{"compound": "Cu2AuVSe4", "space_group": "P-3m1", "method": "DFT (r2SCAN)", "remark": "the magnetic order is undecided", "net magnetic moment [μB per atom]": 0.21}
{"compound": "Ag2BiNi2V3O12", "space_group": "I4_1/acd", "method": "r²SCAN+U", "theoretical least direct gap [eV]": 2.05}
{"compound": "CaPt2AuB", "space_group": "I4mm", "method": "DFT (r2SCAN)", "theoretical band gap [eV]": 0.00}
{"compound": "Nb2CSb", "space_group": "R3m", "method": "Meep, on r²SCAN", "wire-grid extinction ratio at 193 nm [dB]": 23.7, "wire-grid transmittance at 193 nm [%]": 35}
{"compound": "rhombohedral perovskite LaCoO3 (01-18) surface", "system": "spin-unpolarized", "method": "DFT (r2SCAN)", "surface energy [J/m²]": 1.79}
{"compound": "rock-salt HgPo", "method": "r²SCAN+rVV10", "volume [Å³ per atom]": 29.8, "expt.": "volume = 30.52 Å³/atom (diffraction)"}
{"compound": "CaO2", "space_group": "C2/c", "method": "HSE06, on the structure from r²SCAN", "electronic permittivity in HSE06": 3.02}
{"compound": "Fe2Sb2O(CO2)2F14", "space_group": "P1", "method": "r²SCAN+U+rVV10", "bulk modulus [GPa]": 13}
{"compound": "alpha-SnWO4 (010) surface", "method": "DFT (r2SCAN)", "remark": "may be polar", "surface energy [J/m²]": 1.81}
{"compound": "MgZn2O3", "space_group": "Cmc2_1", "method": "DFT (r2SCAN)", "net magnetic moment [μB per atom]": 0.00}
{"compound": "Zn4Ta2O9", "space_group": "P-3c1", "method": "DFT (r2SCAN)", "theoretical band gap [eV]": 3.56}
{"compound": "Li2Ca4SbAsO2", "space_group": "P4/mmm", "system": "(100) surface", "method": "r²SCAN+rVV10", "surface energy [J/m²]": 1.06}